Computed values

## Cr4SiSe8 (F-43m)
r2SCAN+U, at 300 K with vibrations results
atomic volume at 300 K with phonon contributions (r2SCAN+U): 22.22 Å³/atom

## HfTe3 (P21/m, No. 11)
r2SCAN+rVV10 results
spin polarization of the current (negative for minority spin): 0.00 %
rms Fermi velocity: 6.90 10⁵ m/s
minimum directional plasma frequency: 0.79 eV
resistivity–MFP product: 30.1 10⁻¹⁶ Ω m²
minimum ρλ over the transport axes: 13.7 10⁻¹⁶ Ω m²
resistivity × electron MFP, worst axis: 320.5 10⁻¹⁶ Ω m²

## Ta2Pd3Se8 (Pbam, No. 55)
AMSET without the carriers' screening of phonons (r2SCAN's bands fitted to HSE06's, with spin-orbit coupling) results
relative contribution of polar optical phonons to hole scattering in the pure crystal at 300 K: 84 %
thermoelectric power factor (PF) anisotropy ratio, best/worst axis, with hole doping optimized for the best axis (AMSET, T = 300 K): 29.0
maximum p-type power factor along the best axis at 300 K from AMSET: 23.2 μW/(cm K²)
p-type conductivity at p = 10¹⁹ cm⁻³ and 300 K (AMSET): 24 S/cm
AMSET-calculated mobility at 300 K for a hole concentration of 10¹⁹ cm⁻³: 15 cm²/(V s)

## cubic Sc2O3 (Ia-3), (111) surface
r2SCAN results
surface energy: 1.14 J/m²

## ScNi2 (Fd-3m, No. 227)
r2SCAN, at 300 K with vibrations results
r2SCAN volume at 300 K including vibrational effects: 13.54 Å³/atom
expt.: volume = 13.72 Å³/atom (diffraction)

## InPO4·H2O (P-1)
r2SCAN+rVV10 results
magnetic moment per atom: 0.00 μ_B/atom

## VCo4Be3 (P4/mmm, No. 123)
r2SCAN results
G-modulus: 142 GPa
Young's modulus E: 353 GPa

## ordered In0.5Al0.5N (Pna21, No. 33)
G0W0 with spin-orbit coupling results
computed energy gap: 3.07 eV
expt.: In0.5Al0.5N (alloy, wurtzite, P63mc): optical gap = 2.56 eV (film, sputtered on sapphire, degenerate n-type 10^20-10^21 cm-3, Burstein-Moss shifted)

## K2NaMnO4 (P21/m, No. 11)
r2SCAN+U results
E_form: -1.82 eV/atom

## Sc2Co2Ni15 (P63/mmc, No. 194)
r2SCAN results
volumetric mass density: 8.05 g/cm3
energy above the convex hull of competing phases: 43 meV atom⁻¹
cohesive energy per atom: 4.73 eV/atom
electronic DOS g(EF): 1.03 per eV per atom

## Zn4B6O12Se (I-43m, No. 217)
r2SCAN results
bulk modulus B0: 191 GPa

## C40 VSi2 (P6422, No. 181)
r2SCAN+rVV10 results
bulk modulus B0: 191 GPa
expt.: bulk modulus = 167.2 GPa (single crystal, Hill average of measured single-crystal elastic constants)

## orthorhombic HoFeO3
r2SCAN+U results
remark: without scattering by spins
r2SCAN+U phonon thermal conductivity in the a direction at 300 K from Boltzmann transport theory: 5.51 W/m·K
r2SCAN+U phonon thermal conductivity in the b direction at 300 K from the Boltzmann transport equation: 5.00 W/m·K
κL along c at 300 K (r2SCAN+U, phonon BTE): 5.71 W/m·K
largest principal value of the r2SCAN+U BTE lattice thermal conductivity tensor at 300 K: 5.71 W/m·K
average lattice thermal conductivity of the isotopically pure crystal at 300 K (BTE, r2SCAN+U): 5.42 W/m·K

## MgAl2Si2O8 (P-1)
HSE06 results
computed Eg^dir: 6.66 eV

## Tb(SH)S (P21/m)
r2SCAN results
volume per atom: 19.3 Å³/atom

## stillwellite-type BaBAsO5
AMSET without the carriers' screening of phonons (r2SCAN's bands fitted to HSE06's, with spin-orbit coupling) results
μn at 900 K from AMSET: 4 cm²/(V s)
AMSET power factor at 900 K and optimal electron doping: 1.8 μW/(cm K²)
S (AMSET, ne = 10¹⁹ cm⁻³, T = 900 K): -352 μV/K
peak n-type ZT at 900 K with an assumed lattice thermal conductivity: 0.14
electron mobility μe at 900 K along the second-highest-mobility axis (AMSET): 4 cm²/(V s)
polar optical phonon scattering rate of electrons in the pure crystal at 900 K: 791.9 per ps

## PbHg2O4 (C2/m, No. 12)
HSE06 results
E_form: -0.45 eV/atom

## RbCu2TaTe4 (Ama2, No. 40)
r2SCAN, of the electrons alone, at long wavelengths results
index of refraction: 2.627
birefringence Δn: 0.212

## AlSiCN (Pca21, No. 29), (110) surface plane
r2SCAN results
surface energy: 2.52 J/m²

## TaAl2 (Pnma, No. 62), (013) surface plane
r2SCAN results
electron work function: 4.55 eV

## Ca6ThO8 (Fm-3m, No. 225), temperature: 300, grain: 20, mass of: Th, mass: 91.2
Boltzmann equation in r2SCAN, with Th's mass set to 91.2 results
average lattice thermal conductivity at 300 K for a grain size of 20 nm (BTE, r2SCAN, atomic mass of one element modified): 2.34 W/m·K

## MgTeO4 (P2/c, No. 13)
r2SCAN+rVV10 results
bulk modulus B0: 146 GPa

## InSiSe3 (R-3, No. 148)
vdW-DF-cx results
E_form: -0.48 eV/atom

## ordered AlSb0.25As0.75 (P-43m, No. 215), (110) surface plane
r2SCAN+rVV10 results
surface energy: 0.88 J/m²

## K2SnP2 (Ibam, No. 72)
r2SCAN+rVV10 results
E_form: -0.47 eV/atom

## DyBrF2 (R-3m, No. 166)
HSE06+D3 results
volumetric mass density: 6.88 g/cm3
energy above the convex hull of competing phases: 8 meV atom⁻¹

## stannite Cu2CdSiTe4
Boltzmann equation in r2SCAN results
off-diagonal share of the lattice thermal conductivity at 300 K from r2SCAN Boltzmann transport: 2.00 %
κph anisotropy ratio (max/min, 300 K, r2SCAN-BTE): 1.29
worst-direction phonon thermal conductivity kph at 300 K (Boltzmann transport, r2SCAN): 4.11 W/m·K
mean phonon Γ/ω at 300 K (r2SCAN BTE): 1.50 %
κl,avg at T = 300 K (r²SCAN): 4.9 W/m·K

## MnBO3 (C2/c, No. 15), temperature: 300
Boltzmann equation in PET-OMat, on a structure that the potential relaxed and DFT didn't results
remark: without scattering by spins
κph,b (300 K, MLIP + BTE): 16.12 W/m·K
c-axis lattice thermal conductivity at 300 K from the Boltzmann transport equation with a machine-learned potential: 7.26 W/m·K

## LiMn2Ni9 (P4/mmm, No. 123)
r2SCAN results
maximum magnetic moment on an individual atom: 3.51 Bohr magnetons
magnetization: 1.11 T
modulus of the electron spin polarization P(EF): 51 %
energy change from FM to the most stable non-FM ordering: 9 meV per magnetic atom

## LaTlSn2 (P4/mmm, No. 123)
r2SCAN+rVV10 results
bulk modulus B0: 59 GPa

## ordered Ga0.5Al0.5N (P3m1, No. 156)
G0W0 with spin-orbit coupling results
computed energy gap: 4.72 eV

## BaCaDy4O8 (Pmc21)
PBE0 results
remark: 4f levels left out
computed energy gap: 5.68 eV